First-principles data

Q: What does HISS give for MgVO₃ [R3̄] (ferromagnetic)?
A: The largest atomic spin magnetic moment is 0.825 μ_B.

Q: What does PBEsol+DMFT give for TiWNiAl₅ [P2] (under uniaxial strain of -1.5% in the [010] direction)?
A: The largest screened d-shell local moment in the paramagnetic phase is 0.201 μ_B, the largest instantaneous d-electron local moment is 1.657 μ_B and the quasiparticle mass renormalisation is 1.178.

Experiment gives unstrained NbPt3 (P21/m) a volume of 15.35 Å³/atom (diffraction).
Q: What does r2SCAN give for D0a NbPt₃ (ε_biax = +1% in the (100) plane)?
A: The volume per atom is 15.8 Å^3/atom.

Q: What does SevenNet-0 (machine-learned potential) give for Zr₂Rh [I4/mmm]?
A: The E_form is -0.53 eV per atom.

Q: What does r2SCAN give for Ag₂SnSTe₂ [P3m1]?
A: The volume per atom is 24.3 Å^3/atom.

Q: What does MACE-MPA-0 (machine-learned potential) give for LaFeSi₃ [I4mm] (under uniaxial strain of -1.5% in the [110] direction)?
A: The volume per atom is 17.0 Å^3/atom.

Task: estimate the SevenNet-l3i5 (machine-learned potential) result for Na₂WF₆ [Immm].
Answer: volume per atom 13.0 Å^3/atom

Q: What does PBEsol give for Ag₂NiAl₃ [P3m1]?
A: The volume per atom is 15.1 Å^3/atom.

Q: What does revTPSS give for Mg₃Sn₃Se₂Te₄ [C2/m] (remark: doubtful: it includes the strain energy of another functional's geometry)?
A: The E_form is -0.68 eV per atom.

Task: estimate the PET-OMat-S (machine-learned potential) result for A15 V₃Pd [Pm3̄n].
Answer: bulk modulus B_0 184 GPa

Q: What does HSE12s give for Ba3CaTe2Se2 [Ima2]?
A: The calculated energy band gap is 2.35 eV.

Task: estimate the LMBJ result for 1T-platinum disulfide (remark: doubtful).
Answer: direction-averaged hole mass m_h (harmonic mean) 0.661 m_0

Experimentally, unstrained Cu2HgGeS4 (high-temperature orthorhombic, Pmn21) has a band gap of 1.6 eV.
Q: What does HSE06 give for stannite Cu₂HgGeS₄ [I4̄2m] (ε_biax = -2% in the (100) plane)?
A: The calculated minimum direct energy gap is 1.131 eV, the elastic strain energy is 4.139 meV atom⁻¹ and the average in-plane normal stress (+ tensile, − compressive) is -1.647 GPa.

Q: What does r2SCAN give for Zr₃TiO₈ [P4̄3m] (ε_biax = -1.2% in the (001) plane)?
A: The volume per atom is 10.8 Å^3/atom.

Q: What does r2SCAN give for cobalt distannide (CoSn₂) [I4/mcm] (under uniaxial strain of -2.25% in the [001] direction)?
A: The near-Fermi-level density of states (DOS, window half-width ≈ 0.2 eV) is 0.416 states/eV per atom, the elastic strain energy is 5.367 meV atom⁻¹ and the axial stress under uniaxial loading (tensile positive) is -4.460 GPa.

Q: What does r2SCAN give for U₂N₂Te [I4/mmm] (sheared by +1.8% between the [100] and [001] axes)?
A: The magnetic moment per atom is 0.80 Bohr magnetons per atom.